At the r2SCAN+U level, melilite-type Ba2CoGe2O7 shows a volume of 16.4 Å3/atom. When it is measured, the volume is 16.32 Å³/atom (300 K, diffraction). According to DFT (r2SCAN), EuCu2Sn2 (C2/m) has a volume of 21.5 Å3/atom. According to DFT (r2SCAN), Sr3Al2P4 (C2/c) has a volume of 24.9 Å3/atom. According to DFT (r2SCAN), a random alloy of La0.7Bi1.3Sn2O7 (Fd-3m) (remark: The cell didn't keep the structure that is given, since the atoms of one kind of site moved 0.31 Å together, so its values are those of a distorted form) has a volume of 14.0 Å3/atom. According to DFT (r2SCAN), 4H-silicon carbide has a volume of 10.3 Å3/atom. In experiments on SiC (R3m), the volume is 10.36 Å³/atom (diffraction). According to DFT (r2SCAN), a configurationally random alloy of TiIr0.5Cu0.5Si (Pnma) has a volume of 14.1 Å3/atom. According to DFT (r2SCAN), thiospinel nickel cobalt sulfide has a volume of 14.4 Å3/atom. According to DFT (r2SCAN), a configurationally random alloy of Co0.533Fe0.467Ti2S4 (C2/m) (remark: One of its two starts of the spins gave no result, and may have been far lower, so its energies are only upper limits) has a volume of 16.6 Å3/atom. According to r2SCAN+rVV10, BiCuP2Se6 (P-31c) has a volume of 24.6 Å3/atom. As measured, it has a volume of 24.57 Å³/atom (293 K, diffraction). At the r2SCAN+U level, BaFe3(PO4)3 (Imma) shows a volume of 12.5 Å3/atom. At the r2SCAN+rVV10 level, LiSnAs (R-3m) shows a volume of 21.9 Å3/atom. According to DFT (r2SCAN), Li2CuP (P63/mmc) has a volume of 13.4 Å3/atom. Measurements on it find a volume of 13.67 Å³/atom (150 K, diffraction).